Calculated properties

## In<sub>2</sub>Ga<sub>3</sub>AlAs<sub>6</sub> (P-4m2)
DD-RSH-CAM results
calculated E<sub>gap</sub>: 1.05 eV

## tetragonal VIr, biaxial ε<sub>∥</sub> = -0.5%, (100) plane
PBEsol+DMFT results
calculated E<sub>gap</sub>: 0.00 eV

## 4H-SnS<sub>2</sub> (P6<sub>3</sub>mc), biaxial ε<sub>∥</sub> = +1.5%, (0001) plane
HSE06+D3(BJ) results
calculated E<sub>gap</sub>: 2.02 eV
experimental value: unstrained SnS2 (4-layer polytype, P63mc): band gap 2.22 eV (optical absorption)

## CaWO4 (I41/a), +3% uniaxial strain along [001]
DD-RSH-CAM results
calculated E<sub>gap</sub>: 7.55 eV

## NiSnO<sub>3</sub> (R3c)
hybrid DFT (HSE06) results
remark: not the ground state
calculated E<sub>gap</sub>: 2.71 eV

## Hf4TaW3Si4 (I-42m), -1.5% biaxial strain in the (001) plane
DFT (r2SCAN) results
calculated E<sub>gap</sub>: 0.00 eV

## AlGa<sub>3</sub>N<sub>3</sub>P (Cm)
r²SCAN+D3(BJ)-ATM results
remark: doubtful: the gap is so narrow that the bands may be crossed or inverted
calculated E<sub>gap</sub>: 0.05 eV

## Ca3Sn2PbTe6 (C2/m)
hybrid DFT (HSE06) results
calculated E<sub>gap</sub>: 0.75 eV